tetragonal BaTiO3 (#99), (110)-plane biaxial strain: +1%
functional: PBE
calculated minimum vertical band gap: 2.290 eV
observed: unstrained BaTiO3 (P4mm): smallest direct gap = 3.05 eV (298 K, optical absorption)

Cu3VSeS3 (#160), under biaxial strain of +2.25% in the (0001) plane, other dimensions fixed
functional: PBE0
calculated minimum vertical band gap: 3.111 eV

Ta2O5 (#8), uniaxial strain ∥ [001]: +1.6%
functional: HSE06@PBE
calculated minimum vertical band gap: 4.964 eV
observed: unstrained Ta2O5 (Amm2): band gap = 4.0 eV (powder, diffuse reflectance)

NaSbSeTe, sheet, +2.4% uniaxial strain along a shortest lattice vector
functional: RPBE
calculated minimum vertical band gap: 0.690 eV

B1 NaBr, at p = 2 GPa
functional: HSE06
calculated minimum vertical band gap: 5.546 eV
observed: NaBr (Fm-3m) at ambient pressure: band gap = 7.1 eV

Ge2OF5 (#12)
functional: PBE
calculated minimum vertical band gap: 3.779 eV

anatase TiO2 (I41/amd), -2.25% uniaxial strain along [001]
functional: GW (G₀W₀@PBEsol)
calculated minimum vertical band gap: 3.928 eV
observed: unstrained TiO2 (anatase, I41/amd): smallest direct gap = 3.98 eV (experiment quoted from earlier work)

AlGaSb2 (#115)
functional: LDA
calculated minimum vertical band gap: 0.166 eV

VPO3, freestanding sheet
functional: r2SCAN
remark: doubtful
calculated minimum vertical band gap: 0.263 eV

As2O5 (#43), (100)-plane biaxial strain: -2.4%
functional: HSE06@PBE
calculated minimum vertical band gap: 4.046 eV

kesterite-type Cu2ZnSnS4, (001)-plane biaxial strain: -0.8%
functional: PBEsol
calculated minimum vertical band gap: 0.171 eV

HfSiC2 (#186), (0001)-plane biaxial strain: +0.5%
functional: LDA
calculated minimum vertical band gap: 0.982 eV